## intermetallic MnCuZnAl (space group P4mm, #99), pressure: 8 GPa
PBE results
lattice constant a: 2.714 Å
lattice constant c: 6.754 Å
density: 7.040 g/cm³
mean distance to the nearest neighbour: 2.547 Å
shortest distance from Al to its first shell of neighbours: 2.543 Å
longest distance from Al to its first shell of neighbours: 2.714 Å

## Zr6GaSn (space group P-6m2), -2% biaxial strain in the (0001) plane
PBE results
lattice constant a: 6.100 Å
lattice constant c: 5.197 Å
density: 7.294 g/cm³
mean distance to the nearest neighbour: 3.018 Å
shortest distance from Ga to its first shell of neighbours: 3.050 Å
longest distance from Ga to its first shell of neighbours: 3.122 Å

## Ga3Al3N5P (space group Cm)
PBEsol results
lattice constant a: 12.13 Å
lattice constant b: 3.255 Å
lattice constant c: 7.721 Å
density: 4.416 g/cm³
mean distance to the nearest neighbour: 1.944 Å
β of the conventional cell: 105.3 °

## CrPC (space group R-3m, #166), pressure: 1 GPa
rev-vdW-DF2 results
lattice constant a: 2.629 Å
lattice constant c: 32.32 Å
density: 4.892 g/cm³
mean distance to the nearest neighbour: 2.059 Å
shortest distance from C to its first shell of neighbours: 1.579 Å
longest distance from C to its first shell of neighbours: 1.579 Å

## niobium phosphide (NbP) (space group I4_1md, #109), biaxial ε∥ = -1%, (001) plane
PBEsol results
lattice constant a: 3.286 Å
lattice constant c: 11.40 Å
density: 6.683 g/cm³
mean distance to the nearest neighbour: 2.510 Å
shortest distance from P to its first shell of neighbours: 2.510 Å
longest distance from P to its first shell of neighbours: 2.512 Å
expt.: unstrained NbP (NbP type, room-temperature phase, I41md): a = 3.325, c = 11.38 Å; unstrained NbP (tetragonal, I41md): density = 6.5 g/cm³ (298 K)

## ZrWSn2Se4S4 (space group C2/m, #12), biaxial ε∥ = +0.75%, (100) plane
r2SCAN results
lattice constant a: 12.88 Å
lattice constant b: 7.821 Å
lattice constant c: 7.291 Å
density: 5.176 g/cm³
mean distance to the nearest neighbour: 2.538 Å
shortest distance from Zr to its first shell of neighbours: 2.595 Å

## potassium nickel niobium oxide K3Ni2Nb3O12 (space group P31m, #157)
PBE+U results
lattice constant a: 9.615 Å
lattice constant c: 4.048 Å

## zinc bismuth oxide ZnBi2O6 (space group P4_2/mnm, #136)
PBE results
lattice constant a: 4.939 Å
lattice constant c: 9.932 Å
density: 7.940 g/cm³
mean distance to the nearest neighbour: 2.120 Å
shortest distance from O to its first shell of neighbours: 2.114 Å
longest distance from O to its first shell of neighbours: 2.158 Å
expt.: a = 4.841, c = 9.751 Å (trirutile, X-ray diffraction)

## dihafnium nitride (Hf2N) (space group P4_2/mnm, #136), biaxial ε∥ = +1.5%, (001) plane
PBEsol results
lattice constant a: 5.367 Å
lattice constant c: 3.197 Å
density: 13.38 g/cm³
mean distance to the nearest neighbour: 2.225 Å
shortest distance from Hf to its first shell of neighbours: 2.225 Å
longest distance from Hf to its first shell of neighbours: 2.248 Å

## Ge2SbGaTe5 (space group P3m1, #156), biaxial ε∥ = -1%, (0001) plane
rev-vdW-DF2 results
lattice constant a: 4.158 Å
lattice constant c: 16.86 Å
density: 6.411 g/cm³
mean distance to the nearest neighbour: 2.917 Å
shortest distance from Te to its first shell of neighbours: 2.773 Å
longest distance from Te to its first shell of neighbours: 3.175 Å

## intermetallic Fe4Ni (space group C2/m, #12), biaxial ε∥ = -1.5%, (100) plane
PBE results
lattice constant a: 8.438 Å
lattice constant b: 2.434 Å
lattice constant c: 6.165 Å
density: 8.220 g/cm³
mean distance to the nearest neighbour: 2.431 Å
shortest distance from Fe to its first shell of neighbours: 2.426 Å

## thallium nickel gallium fluoride TlNiGaF6 (space group P-31c, #163)
PBE+U results
lattice constant a: 5.642 Å
lattice constant c: 8.973 Å

## PtNiGeSi (space group Pmn2_1, #31), biaxial ε∥ = +2.4%, (100) plane
PBE results
lattice constant a: 3.462 Å
lattice constant b: 5.643 Å
lattice constant c: 6.118 Å
density: 9.851 g/cm³
mean distance to the nearest neighbour: 2.408 Å
shortest distance from Ni to its first shell of neighbours: 2.449 Å

## manganese ruthenium arsenide MnRuAs (space group P-62m, #189), biaxial ε∥ = -2%, (0001) plane
PBE results
lattice constant a: 6.391 Å
lattice constant c: 3.695 Å
density: 8.803 g/cm³
mean distance to the nearest neighbour: 2.487 Å
shortest distance from Ru to its first shell of neighbours: 2.413 Å
longest distance from Ru to its first shell of neighbours: 2.471 Å
expt.: unstrained MnRuAs (P-62m): a = 6.518, c = 3.619 Å

## intermetallic Ta3Sn (space group Pm-3n, #223)
PBEsol results
lattice constant a: 5.260 Å
density: 15.09 g/cm³
mean distance to the nearest neighbour: 2.708 Å
expt.: a = 5.276 Å (A15)

## calcium zinc oxide CaZnO2 (space group P3m1, #156), biaxial ε∥ = -2%, (0001) plane
PBEsol results
lattice constant a: 3.161 Å
lattice constant c: 15.56 Å
density: 5.086 g/cm³
mean distance to the nearest neighbour: 2.218 Å
shortest distance from O to its first shell of neighbours: 2.173 Å
longest distance from O to its first shell of neighbours: 2.320 Å

## ordered PdGe0.25Si0.75 (space group Pm, #6)
PBE results
lattice constant a: 5.687 Å
lattice constant b: 3.482 Å
lattice constant c: 6.236 Å
density: 7.833 g/cm³
mean distance to the nearest neighbour: 2.469 Å
β of the conventional cell: 90.03 °

## intermetallic Li2Eu2Hg (space group P4/mbm, #127)
PBE+U results
lattice constant a: 7.530 Å
lattice constant c: 5.218 Å

## intermetallic ZrRh (space group Pm-3m, #221), pressure: 4 GPa
PBE results
lattice constant a: 3.269 Å
density: 9.226 g/cm³
mean distance to the nearest neighbour: 2.831 Å
mean distance from the Zr site to its 8 nearest neighbours: 2.831 Å
expt.: ZrRh (Pm-3m) at ambient pressure: a = 3.295 Å (diffraction)

## intermetallic Ag5CuSn2 (space group Pm, #6), +1% axial strain in the [001] direction
PBEsol results
lattice constant a: 5.022 Å
lattice constant b: 4.694 Å
lattice constant c: 5.949 Å
density: 9.950 g/cm³
mean distance to the nearest neighbour: 2.848 Å
shortest distance from Ag to its first shell of neighbours: 2.811 Å

## FeAs2CrP6 (space group C2/c, #15)
PBE results
lattice constant a: 5.233 Å
lattice constant b: 10.82 Å
lattice constant c: 11.48 Å
β of the conventional cell: 93.90 °

## strontium hafnium titanium oxide Sr2HfTiO6 (space group Pmm2, #25)
r2SCAN results
lattice constant a: 4.026 Å
lattice constant b: 7.971 Å
lattice constant c: 4.057 Å
density: 6.346 g/cm³
mean distance to the nearest neighbour: 2.104 Å

## TiTa2NbRu4 (space group Cmmm)
PBE results
lattice constant a: 6.615 Å
lattice constant b: 8.701 Å
lattice constant c: 4.349 Å
density: 12.04 g/cm³
mean distance to the nearest neighbour: 2.701 Å
shortest distance from Ru to its first shell of neighbours: 2.648 Å

## PbGe2Se3 (space group Immm)
PBEsol results
lattice constant a: 4.036 Å
lattice constant b: 5.772 Å
lattice constant c: 12.25 Å
density: 6.858 g/cm³
mean distance to the nearest neighbour: 2.791 Å

## La2TeI2, 2D slab
LDA results
lattice constant a: 4.411 Å
mean distance to the nearest neighbour: 3.157 Å
height between the outermost atoms: 7.546 Å

## platinum telluride PtTe (space group R-3m, #166)
r²SCAN+D3(BJ) results
lattice constant a: 3.958 Å
lattice constant c: 20.16 Å
density: 11.76 g/cm³
mean distance to the nearest neighbour: 2.597 Å
shortest distance from Pt to its first shell of neighbours: 2.597 Å
longest distance from Pt to its first shell of neighbours: 2.727 Å
expt.: a = 3.963, c = 19.983 Å (ZrCl type, monoclinic structure described in idealised rhombohedral symmetry, hexagonal axes)

## potassium gadolinium iridium sulfide KGdIr2S6 (space group P4/mmm, #123)
PBE results
lattice constant a: 4.600 Å
lattice constant c: 9.667 Å
density: 6.275 g/cm³
mean distance to the nearest neighbour: 2.516 Å

## ordered Si0.5Sn0.5 (space group P6_3/mmc, #194)
PBEsol results
lattice constant a: 4.236 Å
lattice constant c: 13.80 Å
density: 4.545 g/cm³
mean distance to the nearest neighbour: 2.467 Å

## HfWCo (space group Fmmm), -1.5% biaxial strain in the (100) plane
PBEsol results
lattice constant a: 4.982 Å
lattice constant b: 8.422 Å
lattice constant c: 8.509 Å
density: 15.68 g/cm³
mean distance to the nearest neighbour: 2.544 Å
shortest distance from Co to its first shell of neighbours: 2.491 Å

## ruthenium niobium nitride Ru2Nb3N5 (space group R-3m, #166)
PBE results
lattice constant a: 3.202 Å
lattice constant c: 35.29 Å
density: 8.761 g/cm³
mean distance to the nearest neighbour: 2.153 Å
shortest distance from N to its first shell of neighbours: 2.073 Å
longest distance from N to its first shell of neighbours: 2.266 Å

## vanadium tungsten molybdenum sulfide V2WMoS8 (space group P-6m2, #187)
rev-vdW-DF2 results
lattice constant a: 3.165 Å
lattice constant c: 24.17 Å
density: 5.054 g/cm³
mean distance to the nearest neighbour: 2.381 Å

## m-hafnia
LDA results
lattice constant a: 5.037 Å
lattice constant b: 5.128 Å
lattice constant c: 5.198 Å
density: 10.56 g/cm³
mean distance to the nearest neighbour: 2.054 Å
β of the conventional cell: 99.59 °
expt.: a = 5.116, b = 5.172, c = 5.295 Å (on the paper's own axes), density = 10050 kg/m³ (monoclinic)